{"formula": "Hf2S3Se", "sg": "Cm", "case": "sheet, 3 layers", "xc": "LDA", "theoretical lowest direct band-gap energy E_dir [eV]": 0.744}
{"formula": "Al2Ga3P5", "sg": "Cm, No. 8", "xc": "LDA", "theoretical lowest direct band-gap energy E_dir [eV]": 1.858}
{"formula": "MgLiN", "case": "film with its surfaces parallel to the (101) planes, approximately 12 Å thick, with Ag on the outermost Li sites", "xc": "HSE06", "theoretical lowest direct band-gap energy E_dir [eV]": 0.997}
{"formula": "BN", "sg": "Fmm2", "case": "sheet, 2 layers", "xc": "LDA", "theoretical lowest direct band-gap energy E_dir [eV]": 4.212, "experimental value": "BN (hexagonal layered, P63/mmc): smallest direct gap 6.36 eV (film, 300 K, photocurrent excitation spectroscopy)"}
{"formula": "chalcopyrite CdSiAs2 (110) surface", "case": "film thickness 8.5 Å", "xc": "HSE06@PBE", "theoretical lowest direct band-gap energy E_dir [eV]": 1.476, "experimental value": "bulk CdSiAs2 (chalcopyrite, I-42d): band gap 1.51 eV"}
{"formula": "CaSrBr4", "sg": "R-3m, No. 166", "xc": "HSE06@PBE", "theoretical lowest direct band-gap energy E_dir [eV]": 5.597}
{"formula": "In2AlP2As", "sg": "P3m1", "case": "(11-20) surface, 8.3 Å film", "xc": "HSEsol", "theoretical lowest direct band-gap energy E_dir [eV]": 2.067}
{"formula": "PbSnSTe (11-20) surface", "sg": "R3m, No. 160", "case": "film thickness 11.0 Å", "xc": "HSEsol", "theoretical lowest direct band-gap energy E_dir [eV]": 1.024}